Simulation summary

| Crystal | Space group | System | Theory | V/N [Å3/atom] | measured |
|---|---|---|---|---|---|
| Nb$_3$Al$_4$ | I4/mmm | - | PET-OMAD-S (machine-learned potential) | 16.7 | - |
| ordered ZnSe$_{0.25}$Te$_{0.5}$S$_{0.25}$ | Cm | uniaxial strain ∥ [001]: +0.8% | optB88-vdW | 25.3 | - |
| V$_6$RuPd | Pm$\bar{3}$ | - | r2SCAN meta-GGA | 13.5 | - |
| VRuCoSi$_3$ | Pmm2 | - | GGA-PBEsol | 13.9 | - |
| Sn3Pb3STe5 | Cm | - | PET-OMAD-S (machine-learned potential) | 30.9 | - |
| SnZnTe2 | P3m1 | - | rev-vdW-DF2 | 33.6 | - |
| Sc$_4$LiZnGa$_2$ | P4/mmm | - | r2SCAN meta-GGA | 18.9 | - |
| Cd$_2$HgC$_3$N$_6$ | C2/m | - | HSE06 hybrid DFT | 13.7 | - |
| orthorhombic PdSi | - | uniaxial strain ∥ [010]: +1.5% | PET-OMat-S (machine-learned potential) | 15.1 | unstrained PdSi (Pnma): volume = 14.65 Å³/atom (diffraction) |
| NiAgB$_2$F$_8$ | P$\bar{3}$m1 | - | r2SCAN meta-GGA | 13.3 | - |
| CoNiPd2 | P-6m2 | - | GGA-PBEsol | 12.8 | - |
| TaGeNi$_{12}$Ga$_2$ | I4/mmm | - | r2SCAN meta-GGA | 11.3 | - |
| CaPdO$_3$ | P6$_3$/mmc | at a pressure of 4 GPa | GGA-PBEsol | 12.0 | - |
| BaSrGeS$_4$ | P2$_1$/m | uniaxial strain ∥ [100]: -2.4% | HSE06 hybrid DFT | 26.6 | - |
| Ge$_2$N$_2$O | Cmc2$_1$ | uniaxial strain ∥ [100]: +0.75% | GGA-PBEsol | 14.0 | unstrained Ge2N2O (Cmc21): volume = 13.68 Å³/atom (diffraction) |
| CaCu4As2 | P42/mnm | - | r2SCAN meta-GGA | 15.5 | - |
| Fe$_5$BSi$_2$ | I4/mcm | - | GGA-PBEsol | 10.0 | - |
| ordered Ti$_{1.5}$Hf$_{1.5}$C$_2$ | P3m1 | - | r2SCAN meta-GGA | 13.9 | - |
| V$_2$MoZrN$_4$ | P$\bar{6}$m2 | - | r2SCAN meta-GGA | 9.9 | - |
| LaWO$_4$ | Cmmm | - | HSE06 hybrid DFT | 14.3 | - |
| IrF$_4$ | Fdd2 | - | r2SCAN meta-GGA | 12.7 | - |
| trirutile ZnTa$_2$O$_6$ | - | - | MACE-MPA-0 (machine-learned potential) | 11.9 | ZnTa2O6 (Pbcn): volume = 11.32 Å³/atom (diffraction) |
| V$_4$Ni | Fmmm | at a pressure of 12 GPa | GGA-PBEsol | 11.7 | - |
| ScSe$_2$ | C2/m | - | GGA-PBEsol | 23.2 | - |